Within PBEsol, KNiPS4 (space group P42/mnm) is found to have a m$_e$* of 1.04 m_e.

Al$_4$PAs$_3$ (space group Pmm2, No. 25) (+2.25% biaxial strain in the (001) plane, other dimensions held) was studied in PET-MAD-S 1.6+D3(BJ) (machine-learned potential), where its energy difference ΔE with respect to the unstrained lattice equals 10.88 meV per atom and its avg. in-plane stress (+ = tension) equals 3.372 GPa.

Within LDA, ReTe$_2$ (rhenium ditelluride) (space group P$\bar{3}$m1, No. 164) is found to have a magnetic moment of 0.31 μ_B/atom.

HgSb$_3$ (space group Pm$\bar{3}$m, No. 221) (on the lattice of HgBi3) was studied in PBE (remark: doubtful), where its avg. Fermi velocity v$_F$ equals 5.091 10⁵ m/s.

Li$_8$PbO$_6$ (octalithium plumbate) (space group R$\bar{3}$, No. 148) (at 2.5 GPa) was studied in PET-MAD-S 1.6 (machine-learned potential), where its volume equals 8.9 Å³/atom. Experiment gives Li8PbO6 (R-3) at ambient pressure a volume of 9.24 Å³/atom (diffraction).

Si (silicon) (space group C2/m, No. 12) (+0.8% biaxial strain in the (001) plane) was studied in PBEsol (remark: without LO-TO splitting), where its top zone-centre optical mode equals 529 cm-1. Measurements on unstrained Si (Fd-3m) find a highest zone-centre phonon of 520 cm⁻¹ (Raman scattering).

Within r2SCAN, AgVW2O8 (space group C2/c) is found to have a magnetic moment of 0.17 μ_B/atom.

TiVSi$_4$ (space group Amm2, No. 38) was studied in PBEsol (remark: doubtful: it includes the strain energy of another functional's geometry), where its formation enthalpy equals -0.51 eV per atom.

Within PET-OMAD-S+D3(BJ) (machine-learned potential), LiBr (lithium bromide) (space group P6$_3$/mmc, No. 194) (-1% biaxial strain in the (10-10) plane) is found to have an energy difference ΔE with respect to the unstrained lattice of 0.755 meV per atom and an avg. in-plane stress (+ = tension) of -0.678 GPa.

Within PET-OMat-S (machine-learned potential), PbSnTe2 (space group Pmma) (+1% biaxial strain in the (001) plane, other dimensions held) is found to have an energy difference ΔE with respect to the unstrained lattice of 1.772 meV per atom and an avg. in-plane stress (+ = tension) of 0.805 GPa.

Ga$_2$AlSbAs$_2$ (space group Cm, No. 8) (-2% biaxial strain in the (001) plane) was studied in r2SCAN, where its unit-cell parameter a equals 13.39 Å, its lattice constant b equals 4.041 Å, its lattice parameter c equals 5.897 Å, its density ρ equals 5.026 g cm⁻³, its mean NN distance equals 2.465 Å and its smallest first-neighbour distance of aluminum equals 2.433 Å.

edgarbaileyite (Hg$_6$Si$_2$O$_7$) was studied in PBE+D3(BJ), where its calculated E$_g$ equals 1.32 eV.